First-principles data

RbCoF3 (space group Pm-3m) by PET-OMat, harmonic, on a structure that the potential relaxed and DFT didn't (remark: without LO-TO splitting) => highest zone-center phonon 341 cm⁻¹; vs experimental value: highest zone-centre phonon = 372.6 cm⁻¹ (infrared reflectivity fit)
rock-salt vanadium(II) oxide by LAK (remark: in its own antiferromagnetic order) => magnetic moment 0.0 μB per atom